SnF4 (space group I4/mmm) / PBE+D3 / lattice parameter a: 4.139 Å / c: 8.168 Å; vs expt.: a = 4.05, c = 7.93 Å (tetragonal)
CaFe4Sb12 (space group Im-3) / AM05 / cell volume per atom: 21.8 Å³ per atom
D88 Ti$_5$Si$_3$ / revTPSS / μ$_{spin}$(Ti): 0.00 μB
alpha-Bi2O3 (space group P21/c), on the r2SCAN structure / DD-RSH-CAM with spin-orbit coupling / calculated smallest direct gap: 3.79 eV; vs expt.: Bi2O3 (β, tetragonal, P-421c): band gap = 2.58 eV
zinc-blende CdTe (space group F-43m) / BEEF-vdW / cell volume per atom: 37.2 Å³ per atom; vs expt.: volume = 34.01 Å³/atom (diffraction)
trigonal TaGa$_3$Ca$_3$Si$_2$O$_{14}$ (space group P321) / r²SCAN+rVV10 / static dielectric constant: 24.1; vs expt.: static permittivity = 18.2 (langasite structure, ordered, single crystal, along a, 298 K, component 11)
tetragonal RbH$_2$PO$_4$ / LDA / formation energy: -2.15 eV atom⁻¹; vs expt.: formation enthalpy = -1569.7 kJ/mol (298 K)
matlockite-type SrClF (space group P4/nmm) / r²SCAN0 / cell volume per atom: 19.6 Å³ per atom; vs expt.: volume = 19.74 Å³/atom (diffraction)